{"compound": "α-As", "system": "+1% uniaxial strain parallel to [1-100]", "method": "HSE06+D3(BJ)", "cell volume per atom [Å³ per atom]": 20, "observed": "unstrained As (R-3m): volume = 21.53 Å³/atom (diffraction)"}
{"compound": "Al1 Cu1 Pd2", "space_group": "Fm-3m", "method": "HSE06 hybrid DFT", "remark": "doubtful: it includes the strain energy of another functional's geometry", "formation enthalpy [eV/atom]": -0.8}
{"compound": "C1 Hf3 N2 Zr1", "space_group": "R3m", "method": "PET-OMAD-S (machine-learned potential)", "Voigt–Reuss–Hill shear modulus [GPa]": 103.5, "modulus of elasticity (Hill average) [GPa]": 261.8, "C11 [GPa]": 351.3, "C12 [GPa]": 108.5, "C13 [GPa]": 101.0, "C33 [GPa]": 349.2}
{"compound": "Al2 C6 Cl10 N2 S4", "space_group": "P-1", "method": "rVV10", "cell volume per atom [Å³ per atom]": 22, "observed": "volume = 22.63 Å³/atom (293 K, diffraction)"}
{"compound": "Al1 Co1 Cr1", "space_group": "I4mm", "method": "MACE-MPA-0 (machine-learned potential)", "remark": "doubtful: it relaxed to a cell whose proportions differ from the given one's by over 8%", "Voigt–Reuss–Hill shear modulus [GPa]": 72.99, "modulus of elasticity (Hill average) [GPa]": 185.8, "C11 [GPa]": 221.9, "C12 [GPa]": 40.87, "C13 [GPa]": 139.8, "C33 [GPa]": 196.0}
{"compound": "ordered Ge0.5Si0.5O2", "space_group": "C2221", "method": "GGA-PBEsol", "cell length a [Å]": 7.076, "b-axis length [Å]": 7.080, "cell parameter along the c axis [Å]": 7.014, "density [g cm⁻³]": 3.114, "average nearest-neighbor distance ⟨dNN⟩ [Å]": 1.649, "minimum first-shell distance around O [Å]": 1.630}
{"compound": "Cr3NbHf2N6", "space_group": "P3m1", "method": "PBEsol+DMFT", "largest long-lived d-shell local moment in the paramagnetic state [Bohr magnetons]": 2.769, "largest unscreened (instantaneous) d-shell local moment [Bohr magnetons]": 3.029}
{"compound": "La1 Mn1 O6 Sb1", "space_group": "P312", "system": "biaxially strained by +2% in the (0001) plane", "method": "GGA-PBEsol", "lattice strain Δd/d0 of the (0001) planes [%]": -2.194}
{"compound": "Au3 Br1 I2", "space_group": "Imm2", "method": "DFT-LDA", "cell volume per atom [Å³ per atom]": 30}
{"compound": "Cu1 Mo5", "space_group": "C2/m", "method": "HSE12s", "theoretical bandgap energy [eV]": 0.0}
{"compound": "Al1 Co7 Fe1 Ta3", "space_group": "P3m1", "method": "r2SCAN meta-GGA", "density [g cm⁻³]": 11.26, "average nearest-neighbor distance ⟨dNN⟩ [Å]": 2.478, "cell length a [Å]": 4.791, "cell parameter along the c axis [Å]": 7.701, "mean distance between the Co site and its first-shell neighbors [Å]": 2.540}
{"compound": "Hf4 S7 Se3 Sn1", "space_group": "P3m1", "system": "+1.6% uniaxial strain parallel to [11-20]", "method": "HSE06+D3", "cell volume per atom [Å³ per atom]": 24}